Compound & Symmetry & System & expt. & Theory & Result \\
\hline
MgCdZnSe3 & P63mc & - & - & GLLB-SC & calculated minimum direct band gap 2.106 eV \\
KNiO6I & No. 149 & - & - & HSE06 & calculated minimum direct band gap 3.262 eV \\
RbNaZnSe2 & No. 15 & cell parameters taken from RbNaZnS2 & - & r²SCAN & calculated minimum direct band gap 2.836 eV \\
chalcopyrite MgSiAs2 & - & shear strain of +2.25% between the [100] and [001] directions & unstrained MgSiAs2 (I-42d): band gap = 1.83 eV & QSGW & calculated minimum direct band gap 1.949 eV; median energy of optical excitations 5.028 eV \\
InAsS3Se & No. 1 & cell parameters taken from InPS3Se & - & HSE06 & calculated minimum direct band gap 3.089 eV; G_Hill 11.23 GPa; Young's modulus E in the Hill approximation 28.82 GPa; isotropic Poisson ratio (VRH) 0.283; longitudinal sound speed in the polycrystalline material 3.101 km s⁻¹; aggregate shear-wave velocity VS 1.707 km s⁻¹ \\
Pb3HgZn3S7 & No. 160 & - & - & HSE06 & calculated minimum direct band gap 1.739 eV \\
Bi7PS12 & Pm & - & - & B3LYP & calculated minimum direct band gap 1.912 eV \\
LuCuO3 & No. 57 & shear strain of +0.75% between the [010] and [001] directions & - & HSE06 & calculated minimum direct band gap 2.615 eV; median energy of optical excitations 4.872 eV \\
COS & No. 160 & under 2 GPa pressure & - & HSEsol & calculated minimum direct band gap 5.961 eV \\
C7H4NiO2S7 & C2/c & - & - & HSE06+D3(BJ) & calculated minimum direct band gap 0.909 eV; orientationally averaged effective hole mass (harmonic average) 3.422 m_0 \\
C7H13Cl2N & No. 19 & under 2 GPa pressure & - & HSE06+D3(BJ) & calculated minimum direct band gap 6.661 eV \\
SiGeS4 & No. 82 & - & - & PBEsol & calculated minimum direct band gap 2.509 eV \\